DFT results

formula & space group & method & remark & result & experiment \\
\hline
GaF3 & R-3c & r²SCAN & - & phononic thermal conductivity κ$_{ph}$ parallel to the crystallographic a axis at 300 K from the BTE at the r2SCAN level 10.00 W/m·K; lattice thermal cond. κ$_{latt}$ ∥ b (T = 300 K, r2SCAN, Boltzmann eq.) 10.00 W/m·K; c-axis κ$_{lat}$ at 300 K from first-principles Boltzmann transport (r²SCAN) 15.35 W/m·K; r2SCAN BTE mean free path Λ$_{50}$ at 50% thermal conductivity accumulation at 300 K 24.8 nm; r2SCAN-BTE orientationally averaged lattice thermal conductivity at 300 K in the isotopically pure limit 11.82 W/m·K; r2SCAN BTE 4ph share of heat-carrying phonon scattering at T = 300 K 7.1 % & - \\
ordered Sn$_{0.2}$Ge$_{0.8}$Te$_{0.8}$Se$_{0.2}$ & R3m, no. 160 & r²SCAN+rVV10 & - & phononic thermal conductivity κ$_{ph}$ parallel to the crystallographic a axis at 300 K from the BTE at the r2SCAN level 2.95 W/m·K; lattice thermal cond. κ$_{latt}$ ∥ b (T = 300 K, r2SCAN, Boltzmann eq.) 2.95 W/m·K; c-axis κ$_{lat}$ at 300 K from first-principles Boltzmann transport (r²SCAN) 1.51 W/m·K; r2SCAN BTE mean free path Λ$_{50}$ at 50% thermal conductivity accumulation at 300 K 10.5 nm; r2SCAN-BTE orientationally averaged lattice thermal conductivity at 300 K in the isotopically pure limit 2.52 W/m·K; r2SCAN BTE 4ph share of heat-carrying phonon scattering at T = 300 K 13.8 % & - \\
Zn$_{3}$BeO$_{4}$ & I$\bar{4}$2m, no. 121 & r²SCAN & - & phononic thermal conductivity κ$_{ph}$ parallel to the crystallographic a axis at 300 K from the BTE at the r2SCAN level 23.80 W/m·K; lattice thermal cond. κ$_{latt}$ ∥ b (T = 300 K, r2SCAN, Boltzmann eq.) 23.80 W/m·K; c-axis κ$_{lat}$ at 300 K from first-principles Boltzmann transport (r²SCAN) 21.67 W/m·K; r2SCAN BTE mean free path Λ$_{50}$ at 50% thermal conductivity accumulation at 300 K 118.8 nm; r2SCAN-BTE orientationally averaged lattice thermal conductivity at 300 K in the isotopically pure limit 24.86 W/m·K; r2SCAN BTE 4ph share of heat-carrying phonon scattering at T = 300 K 6.0 % & - \\
BaGeO3 & P212121 & r²SCAN & - & phononic thermal conductivity κ$_{ph}$ parallel to the crystallographic a axis at 300 K from the BTE at the r2SCAN level 1.96 W/m·K; lattice thermal cond. κ$_{latt}$ ∥ b (T = 300 K, r2SCAN, Boltzmann eq.) 1.42 W/m·K; c-axis κ$_{lat}$ at 300 K from first-principles Boltzmann transport (r²SCAN) 1.07 W/m·K; r2SCAN BTE mean free path Λ$_{50}$ at 50% thermal conductivity accumulation at 300 K 15.6 nm; r2SCAN-BTE orientationally averaged lattice thermal conductivity at 300 K in the isotopically pure limit 1.49 W/m·K; r2SCAN BTE 4ph share of heat-carrying phonon scattering at T = 300 K 14.4 % & - \\
YWN$_{2}$ & Pnma, no. 62 & r²SCAN & without scattering by electrons; metallic, and in good metals electrons carry most of the heat; the lattice part leaves out scattering by electrons, so may be too high & phononic thermal conductivity κ$_{ph}$ parallel to the crystallographic a axis at 300 K from the BTE at the r2SCAN level 17.79 W/m·K; lattice thermal cond. κ$_{latt}$ ∥ b (T = 300 K, r2SCAN, Boltzmann eq.) 34.59 W/m·K; c-axis κ$_{lat}$ at 300 K from first-principles Boltzmann transport (r²SCAN) 16.99 W/m·K; r2SCAN-BTE orientationally averaged lattice thermal conductivity at 300 K in the isotopically pure limit 23.58 W/m·K; lattice thermal conductivity along the most conductive direction at 300 K (BTE, r2SCAN) 34.59 W/m·K & - \\
barytocalcite Ba$_{0.5}$Ca$_{0.5}$CO$_{3}$ & - & r²SCAN & - & phononic thermal conductivity κ$_{ph}$ parallel to the crystallographic a axis at 300 K from the BTE at the r2SCAN level 1.33 W/m·K; lattice thermal cond. κ$_{latt}$ ∥ b (T = 300 K, r2SCAN, Boltzmann eq.) 1.53 W/m·K; c-axis κ$_{lat}$ at 300 K from first-principles Boltzmann transport (r²SCAN) 1.04 W/m·K; r2SCAN BTE mean free path Λ$_{50}$ at 50% thermal conductivity accumulation at 300 K 12.4 nm; r2SCAN-BTE orientationally averaged lattice thermal conductivity at 300 K in the isotopically pure limit 1.29 W/m·K; r2SCAN BTE 4ph share of heat-carrying phonon scattering at T = 300 K 27.3 % & - \\
ordered Hg$_{0.5}$Cd$_{0.5}$Te$_{0.5}$Se$_{0.5}$ & R3m, no. 160 & r²SCAN+rVV10 & without scattering by electrons & phononic thermal conductivity κ$_{ph}$ parallel to the crystallographic a axis at 300 K from the BTE at the r2SCAN level 0.97 W/m·K; lattice thermal cond. κ$_{latt}$ ∥ b (T = 300 K, r2SCAN, Boltzmann eq.) 0.97 W/m·K; c-axis κ$_{lat}$ at 300 K from first-principles Boltzmann transport (r²SCAN) 0.68 W/m·K; r2SCAN-BTE orientationally averaged lattice thermal conductivity at 300 K in the isotopically pure limit 0.88 W/m·K; lattice thermal conductivity along the most conductive direction at 300 K (BTE, r2SCAN) 0.97 W/m·K & - \\
ordered CdTe$_{0.75}$Se$_{0.25}$ & Pmm2, no. 25 & r²SCAN+rVV10 & - & phononic thermal conductivity κ$_{ph}$ parallel to the crystallographic a axis at 300 K from the BTE at the r2SCAN level 3.91 W/m·K; lattice thermal cond. κ$_{latt}$ ∥ b (T = 300 K, r2SCAN, Boltzmann eq.) 3.47 W/m·K; c-axis κ$_{lat}$ at 300 K from first-principles Boltzmann transport (r²SCAN) 3.60 W/m·K; r2SCAN BTE mean free path Λ$_{50}$ at 50% thermal conductivity accumulation at 300 K 126.5 nm; r2SCAN-BTE orientationally averaged lattice thermal conductivity at 300 K in the isotopically pure limit 3.69 W/m·K; 4-phonon to total scattering rate ratio τ$_{4ph}$⁻¹/τ$_{tot}$⁻¹ for heat-carrying modes at 300 K (r2SCAN with dispersion correction) 30.3 % & - \\
CuGa$_{3}$As$_{2}$Se$_{2}$ & P$\bar{4}$m2, no. 115 & r²SCAN & - & phononic thermal conductivity κ$_{ph}$ parallel to the crystallographic a axis at 300 K from the BTE at the r2SCAN level 12.37 W/m·K; lattice thermal cond. κ$_{latt}$ ∥ b (T = 300 K, r2SCAN, Boltzmann eq.) 12.37 W/m·K; c-axis κ$_{lat}$ at 300 K from first-principles Boltzmann transport (r²SCAN) 7.34 W/m·K; r2SCAN BTE mean free path Λ$_{50}$ at 50% thermal conductivity accumulation at 300 K 143.1 nm; r2SCAN-BTE orientationally averaged lattice thermal conductivity at 300 K in the isotopically pure limit 10.84 W/m·K; r2SCAN BTE 4ph share of heat-carrying phonon scattering at T = 300 K 11.9 % & - \\
Ba3ThS7 & Imm2 & r²SCAN+rVV10 & - & phononic thermal conductivity κ$_{ph}$ parallel to the crystallographic a axis at 300 K from the BTE at the r2SCAN level 3.29 W/m·K; lattice thermal cond. κ$_{latt}$ ∥ b (T = 300 K, r2SCAN, Boltzmann eq.) 2.91 W/m·K; c-axis κ$_{lat}$ at 300 K from first-principles Boltzmann transport (r²SCAN) 2.18 W/m·K; r2SCAN BTE mean free path Λ$_{50}$ at 50% thermal conductivity accumulation at 300 K 43.0 nm; r2SCAN-BTE orientationally averaged lattice thermal conductivity at 300 K in the isotopically pure limit 2.80 W/m·K; r2SCAN BTE 4ph share of heat-carrying phonon scattering at T = 300 K 6.1 % & - \\
rock-salt SrO & - & r²SCAN & - & phononic thermal conductivity κ$_{ph}$ parallel to the crystallographic a axis at 300 K from the BTE at the r2SCAN level 13.44 W/m·K; lattice thermal cond. κ$_{latt}$ ∥ b (T = 300 K, r2SCAN, Boltzmann eq.) 13.44 W/m·K; c-axis κ$_{lat}$ at 300 K from first-principles Boltzmann transport (r²SCAN) 13.44 W/m·K; r2SCAN BTE mean free path Λ$_{50}$ at 50% thermal conductivity accumulation at 300 K 101.4 nm; r2SCAN-BTE orientationally averaged lattice thermal conductivity at 300 K in the isotopically pure limit 13.48 W/m·K; r2SCAN BTE 4ph share of heat-carrying phonon scattering at T = 300 K 11.7 % & thermal conductivity 10 W/(m K) (ceramic, 298 K), thermal conductivity 10 W/(m K) (300 K) \\
K$_{2}$GeSe$_{3}$ & P$\bar{1}$, no. 2 & r²SCAN+rVV10 & - & phononic thermal conductivity κ$_{ph}$ parallel to the crystallographic a axis at 300 K from the BTE at the r2SCAN level 0.65 W/m·K; lattice thermal cond. κ$_{latt}$ ∥ b (T = 300 K, r2SCAN, Boltzmann eq.) 0.64 W/m·K; c-axis κ$_{lat}$ at 300 K from first-principles Boltzmann transport (r²SCAN) 0.68 W/m·K; r2SCAN BTE mean free path Λ$_{50}$ at 50% thermal conductivity accumulation at 300 K 9.3 nm; r2SCAN-BTE orientationally averaged lattice thermal conductivity at 300 K in the isotopically pure limit 0.67 W/m·K; r2SCAN BTE 4ph share of heat-carrying phonon scattering at T = 300 K 14.5 % & - \\
Li2PdO2 & Immm & r²SCAN & - & phononic thermal conductivity κ$_{ph}$ parallel to the crystallographic a axis at 300 K from the BTE at the r2SCAN level 37.38 W/m·K; lattice thermal cond. κ$_{latt}$ ∥ b (T = 300 K, r2SCAN, Boltzmann eq.) 13.34 W/m·K; c-axis κ$_{lat}$ at 300 K from first-principles Boltzmann transport (r²SCAN) 16.69 W/m·K; r2SCAN BTE mean free path Λ$_{50}$ at 50% thermal conductivity accumulation at 300 K 43.5 nm; r2SCAN-BTE orientationally averaged lattice thermal conductivity at 300 K in the isotopically pure limit 23.37 W/m·K; r2SCAN BTE 4ph share of heat-carrying phonon scattering at T = 300 K 8.2 % & - \\
zircon-type BiVO$_{4}$ & - & r²SCAN & - & phononic thermal conductivity κ$_{ph}$ parallel to the crystallographic a axis at 300 K from the BTE at the r2SCAN level 1.60 W/m·K; lattice thermal cond. κ$_{latt}$ ∥ b (T = 300 K, r2SCAN, Boltzmann eq.) 1.60 W/m·K; c-axis κ$_{lat}$ at 300 K from first-principles Boltzmann transport (r²SCAN) 2.50 W/m·K; r2SCAN BTE mean free path Λ$_{50}$ at 50% thermal conductivity accumulation at 300 K 3.9 nm; r2SCAN-BTE orientationally averaged lattice thermal conductivity at 300 K in the isotopically pure limit 1.90 W/m·K; r2SCAN BTE 4ph share of heat-carrying phonon scattering at T = 300 K 18.0 % & BiVO4 (C2/c): thermal conductivity 1.74 W/(m K) (polycrystal, 96% dense, 295 K, laser flash diffusivity with DSC heat capacity) \\
KBO$_{2}$ & R$\bar{3}$c, no. 167 & r²SCAN & - & phononic thermal conductivity κ$_{ph}$ parallel to the crystallographic a axis at 300 K from the BTE at the r2SCAN level 1.13 W/m·K; lattice thermal cond. κ$_{latt}$ ∥ b (T = 300 K, r2SCAN, Boltzmann eq.) 1.13 W/m·K; c-axis κ$_{lat}$ at 300 K from first-principles Boltzmann transport (r²SCAN) 0.83 W/m·K; r2SCAN BTE mean free path Λ$_{50}$ at 50% thermal conductivity accumulation at 300 K 5.5 nm; r2SCAN-BTE orientationally averaged lattice thermal conductivity at 300 K in the isotopically pure limit 1.04 W/m·K; r2SCAN BTE 4ph share of heat-carrying phonon scattering at T = 300 K 28.2 % & - \\
PtSnTe & P2$_{1}$3, no. 198 & r²SCAN & - & phononic thermal conductivity κ$_{ph}$ parallel to the crystallographic a axis at 300 K from the BTE at the r2SCAN level 9.81 W/m·K; lattice thermal cond. κ$_{latt}$ ∥ b (T = 300 K, r2SCAN, Boltzmann eq.) 9.81 W/m·K; c-axis κ$_{lat}$ at 300 K from first-principles Boltzmann transport (r²SCAN) 9.81 W/m·K; r2SCAN BTE mean free path Λ$_{50}$ at 50% thermal conductivity accumulation at 300 K 97.3 nm; r2SCAN-BTE orientationally averaged lattice thermal conductivity at 300 K in the isotopically pure limit 10.04 W/m·K; r2SCAN BTE 4ph share of heat-carrying phonon scattering at T = 300 K 3.9 % & - \\
La$_{2}$WN$_{3}$ & Immm, no. 71 & r²SCAN & without scattering by electrons; metallic, and in good metals electrons carry most of the heat; the lattice part leaves out scattering by electrons, so may be too high & phononic thermal conductivity κ$_{ph}$ parallel to the crystallographic a axis at 300 K from the BTE at the r2SCAN level 10.89 W/m·K; lattice thermal cond. κ$_{latt}$ ∥ b (T = 300 K, r2SCAN, Boltzmann eq.) 6.16 W/m·K; c-axis κ$_{lat}$ at 300 K from first-principles Boltzmann transport (r²SCAN) 4.32 W/m·K; r2SCAN-BTE orientationally averaged lattice thermal conductivity at 300 K in the isotopically pure limit 7.13 W/m·K; lattice thermal conductivity along the most conductive direction at 300 K (BTE, r2SCAN) 10.89 W/m·K & - \\
MoO(PO$_{4}$) & P4/n, no. 85 & r²SCAN+rVV10 & without scattering by spins & phononic thermal conductivity κ$_{ph}$ parallel to the crystallographic a axis at 300 K from the BTE at the r2SCAN level 13.06 W/m·K; lattice thermal cond. κ$_{latt}$ ∥ b (T = 300 K, r2SCAN, Boltzmann eq.) 13.06 W/m·K; c-axis κ$_{lat}$ at 300 K from first-principles Boltzmann transport (r²SCAN) 5.64 W/m·K; r2SCAN-BTE orientationally averaged lattice thermal conductivity at 300 K in the isotopically pure limit 10.76 W/m·K; κ$_{lat}$ along the highest-conductivity axis (T = 300 K, r2SCAN+rVV10) 13.1 W/m·K & - \\
LaVN$_{3}$ & P1, no. 1 & r²SCAN & - & phononic thermal conductivity κ$_{ph}$ parallel to the crystallographic a axis at 300 K from the BTE at the r2SCAN level 7.88 W/m·K; lattice thermal cond. κ$_{latt}$ ∥ b (T = 300 K, r2SCAN, Boltzmann eq.) 6.28 W/m·K; c-axis κ$_{lat}$ at 300 K from first-principles Boltzmann transport (r²SCAN) 5.68 W/m·K; r2SCAN BTE mean free path Λ$_{50}$ at 50% thermal conductivity accumulation at 300 K 46.2 nm; r2SCAN-BTE orientationally averaged lattice thermal conductivity at 300 K in the isotopically pure limit 6.86 W/m·K; r2SCAN BTE 4ph share of heat-carrying phonon scattering at T = 300 K 4.9 % & - \\
Y3AlSe6 & Cmc21 & r²SCAN & - & phononic thermal conductivity κ$_{ph}$ parallel to the crystallographic a axis at 300 K from the BTE at the r2SCAN level 2.34 W/m·K; lattice thermal cond. κ$_{latt}$ ∥ b (T = 300 K, r2SCAN, Boltzmann eq.) 1.65 W/m·K; c-axis κ$_{lat}$ at 300 K from first-principles Boltzmann transport (r²SCAN) 2.45 W/m·K; r2SCAN BTE mean free path Λ$_{50}$ at 50% thermal conductivity accumulation at 300 K 35.4 nm; r2SCAN-BTE orientationally averaged lattice thermal conductivity at 300 K in the isotopically pure limit 2.17 W/m·K; r2SCAN BTE 4ph share of heat-carrying phonon scattering at T = 300 K 5.0 % & - \\
ordered Mg$_{0.5}$Zn$_{0.5}$Te$_{0.5}$Se$_{0.5}$ & R3m, no. 160 & r²SCAN+rVV10 & - & phononic thermal conductivity κ$_{ph}$ parallel to the crystallographic a axis at 300 K from the BTE at the r2SCAN level 14.95 W/m·K; lattice thermal cond. κ$_{latt}$ ∥ b (T = 300 K, r2SCAN, Boltzmann eq.) 14.95 W/m·K; c-axis κ$_{lat}$ at 300 K from first-principles Boltzmann transport (r²SCAN) 11.13 W/m·K; r2SCAN BTE mean free path Λ$_{50}$ at 50% thermal conductivity accumulation at 300 K 115.7 nm; r2SCAN-BTE orientationally averaged lattice thermal conductivity at 300 K in the isotopically pure limit 14.31 W/m·K; r2SCAN BTE 4ph share of heat-carrying phonon scattering at T = 300 K 16.4 % & - \\
wurtzite MgTe & P63mc & r²SCAN+rVV10 & - & phononic thermal conductivity κ$_{ph}$ parallel to the crystallographic a axis at 300 K from the BTE at the r2SCAN level 12.61 W/m·K; lattice thermal cond. κ$_{latt}$ ∥ b (T = 300 K, r2SCAN, Boltzmann eq.) 12.61 W/m·K; c-axis κ$_{lat}$ at 300 K from first-principles Boltzmann transport (r²SCAN) 15.10 W/m·K; r2SCAN BTE mean free path Λ$_{50}$ at 50% thermal conductivity accumulation at 300 K 105.9 nm; r2SCAN-BTE orientationally averaged lattice thermal conductivity at 300 K in the isotopically pure limit 14.02 W/m·K; r2SCAN BTE 4ph share of heat-carrying phonon scattering at T = 300 K 20.9 % & - \\
Bi$_{2}$Te$_{3}$ & R$\bar{3}$m, no. 166 & r²SCAN+rVV10 & - & phononic thermal conductivity κ$_{ph}$ parallel to the crystallographic a axis at 300 K from the BTE at the r2SCAN level 2.20 W/m·K; lattice thermal cond. κ$_{latt}$ ∥ b (T = 300 K, r2SCAN, Boltzmann eq.) 2.20 W/m·K; c-axis κ$_{lat}$ at 300 K from first-principles Boltzmann transport (r²SCAN) 0.75 W/m·K; r2SCAN BTE mean free path Λ$_{50}$ at 50% thermal conductivity accumulation at 300 K 24.1 nm; r2SCAN-BTE orientationally averaged lattice thermal conductivity at 300 K in the isotopically pure limit 1.73 W/m·K; r2SCAN BTE 4ph share of heat-carrying phonon scattering at T = 300 K 9.0 % & thermal conductivity 0.015 W/(cm K) (in the basal plane, 298 K), thermal conductivity 1.29 W/(m K) (single crystal, along c) \\
Ga$_{2}$SiTe & I$\bar{4}$2d, no. 122 & r²SCAN & - & phononic thermal conductivity κ$_{ph}$ parallel to the crystallographic a axis at 300 K from the BTE at the r2SCAN level 12.24 W/m·K; lattice thermal cond. κ$_{latt}$ ∥ b (T = 300 K, r2SCAN, Boltzmann eq.) 12.24 W/m·K; c-axis κ$_{lat}$ at 300 K from first-principles Boltzmann transport (r²SCAN) 10.87 W/m·K; r2SCAN BTE mean free path Λ$_{50}$ at 50% thermal conductivity accumulation at 300 K 153.3 nm; r2SCAN-BTE orientationally averaged lattice thermal conductivity at 300 K in the isotopically pure limit 12.17 W/m·K; r2SCAN BTE 4ph share of heat-carrying phonon scattering at T = 300 K 9.7 % & - \\
CaLa$_{2}$PtO$_{6}$ & P2$_{1}$/c, no. 14 & r²SCAN & - & phononic thermal conductivity κ$_{ph}$ parallel to the crystallographic a axis at 300 K from the BTE at the r2SCAN level 3.51 W/m·K; lattice thermal cond. κ$_{latt}$ ∥ b (T = 300 K, r2SCAN, Boltzmann eq.) 3.26 W/m·K; c-axis κ$_{lat}$ at 300 K from first-principles Boltzmann transport (r²SCAN) 3.39 W/m·K; r2SCAN BTE mean free path Λ$_{50}$ at 50% thermal conductivity accumulation at 300 K 33.3 nm; r2SCAN-BTE orientationally averaged lattice thermal conductivity at 300 K in the isotopically pure limit 3.39 W/m·K; r2SCAN BTE 4ph share of heat-carrying phonon scattering at T = 300 K 9.6 % & - \\
ordered Mg$_{0.5}$Cd$_{0.5}$GeP$_{2}$ & I$\bar{4}$, no. 82 & r²SCAN & - & phononic thermal conductivity κ$_{ph}$ parallel to the crystallographic a axis at 300 K from the BTE at the r2SCAN level 13.74 W/m·K; lattice thermal cond. κ$_{latt}$ ∥ b (T = 300 K, r2SCAN, Boltzmann eq.) 13.74 W/m·K; c-axis κ$_{lat}$ at 300 K from first-principles Boltzmann transport (r²SCAN) 13.06 W/m·K; r2SCAN BTE mean free path Λ$_{50}$ at 50% thermal conductivity accumulation at 300 K 290.8 nm; r2SCAN-BTE orientationally averaged lattice thermal conductivity at 300 K in the isotopically pure limit 14.16 W/m·K; r2SCAN BTE 4ph share of heat-carrying phonon scattering at T = 300 K 9.2 % & - \\
ordered CuTe$_{0.25}$S$_{0.75}$ & Pmn2$_{1}$, no. 31 & r²SCAN & without scattering by electrons; metallic, and in good metals electrons carry most of the heat; the lattice part leaves out scattering by electrons, so may be too high & phononic thermal conductivity κ$_{ph}$ parallel to the crystallographic a axis at 300 K from the BTE at the r2SCAN level 3.28 W/m·K; lattice thermal cond. κ$_{latt}$ ∥ b (T = 300 K, r2SCAN, Boltzmann eq.) 2.88 W/m·K; c-axis κ$_{lat}$ at 300 K from first-principles Boltzmann transport (r²SCAN) 5.92 W/m·K; r2SCAN-BTE orientationally averaged lattice thermal conductivity at 300 K in the isotopically pure limit 4.08 W/m·K; lattice thermal conductivity along the most conductive direction at 300 K (BTE, r2SCAN) 5.92 W/m·K & - \\
Zn$_{3}$BeTe$_{4}$ & P$\bar{4}$3m, no. 215 & r²SCAN+rVV10 & - & phononic thermal conductivity κ$_{ph}$ parallel to the crystallographic a axis at 300 K from the BTE at the r2SCAN level 16.46 W/m·K; lattice thermal cond. κ$_{latt}$ ∥ b (T = 300 K, r2SCAN, Boltzmann eq.) 16.46 W/m·K; c-axis κ$_{lat}$ at 300 K from first-principles Boltzmann transport (r²SCAN) 16.46 W/m·K; r2SCAN BTE mean free path Λ$_{50}$ at 50% thermal conductivity accumulation at 300 K 300.2 nm; r2SCAN-BTE orientationally averaged lattice thermal conductivity at 300 K in the isotopically pure limit 17.30 W/m·K; r2SCAN BTE 4ph share of heat-carrying phonon scattering at T = 300 K 15.0 % & - \\
NaP & P2$_{1}$2$_{1}$2$_{1}$, no. 19 & r²SCAN & - & phononic thermal conductivity κ$_{ph}$ parallel to the crystallographic a axis at 300 K from the BTE at the r2SCAN level 1.37 W/m·K; lattice thermal cond. κ$_{latt}$ ∥ b (T = 300 K, r2SCAN, Boltzmann eq.) 0.89 W/m·K; c-axis κ$_{lat}$ at 300 K from first-principles Boltzmann transport (r²SCAN) 0.91 W/m·K; r2SCAN BTE mean free path Λ$_{50}$ at 50% thermal conductivity accumulation at 300 K 5.7 nm; r2SCAN-BTE orientationally averaged lattice thermal conductivity at 300 K in the isotopically pure limit 1.06 W/m·K; r2SCAN BTE 4ph share of heat-carrying phonon scattering at T = 300 K 15.2 % & - \\
Ca$_{2}$NdTaO$_{6}$ & Pc, no. 7 & r²SCAN & - & phononic thermal conductivity κ$_{ph}$ parallel to the crystallographic a axis at 300 K from the BTE at the r2SCAN level 1.81 W/m·K; lattice thermal cond. κ$_{latt}$ ∥ b (T = 300 K, r2SCAN, Boltzmann eq.) 1.71 W/m·K; c-axis κ$_{lat}$ at 300 K from first-principles Boltzmann transport (r²SCAN) 1.80 W/m·K; r2SCAN BTE mean free path Λ$_{50}$ at 50% thermal conductivity accumulation at 300 K 20.2 nm; r2SCAN-BTE orientationally averaged lattice thermal conductivity at 300 K in the isotopically pure limit 1.79 W/m·K; r2SCAN BTE 4ph share of heat-carrying phonon scattering at T = 300 K 23.3 % & - \\
ordered Mg$_{0.5}$Cd$_{0.5}$S & P$\bar{4}$m2, no. 115 & r²SCAN & - & phononic thermal conductivity κ$_{ph}$ parallel to the crystallographic a axis at 300 K from the BTE at the r2SCAN level 13.06 W/m·K; lattice thermal cond. κ$_{latt}$ ∥ b (T = 300 K, r2SCAN, Boltzmann eq.) 13.06 W/m·K; c-axis κ$_{lat}$ at 300 K from first-principles Boltzmann transport (r²SCAN) 9.69 W/m·K; r2SCAN BTE mean free path Λ$_{50}$ at 50% thermal conductivity accumulation at 300 K 96.4 nm; r2SCAN-BTE orientationally averaged lattice thermal conductivity at 300 K in the isotopically pure limit 12.29 W/m·K; r2SCAN BTE 4ph share of heat-carrying phonon scattering at T = 300 K 14.3 % & - \\
scheelite-type NaNdW$_{2}$O$_{8}$ & I$\bar{4}$, no. 82 & r²SCAN & - & phononic thermal conductivity κ$_{ph}$ parallel to the crystallographic a axis at 300 K from the BTE at the r2SCAN level 2.29 W/m·K; lattice thermal cond. κ$_{latt}$ ∥ b (T = 300 K, r2SCAN, Boltzmann eq.) 2.29 W/m·K; c-axis κ$_{lat}$ at 300 K from first-principles Boltzmann transport (r²SCAN) 1.79 W/m·K; r2SCAN BTE mean free path Λ$_{50}$ at 50% thermal conductivity accumulation at 300 K 12.4 nm; r2SCAN-BTE orientationally averaged lattice thermal conductivity at 300 K in the isotopically pure limit 2.13 W/m·K; r2SCAN BTE 4ph share of heat-carrying phonon scattering at T = 300 K 6.8 % & - \\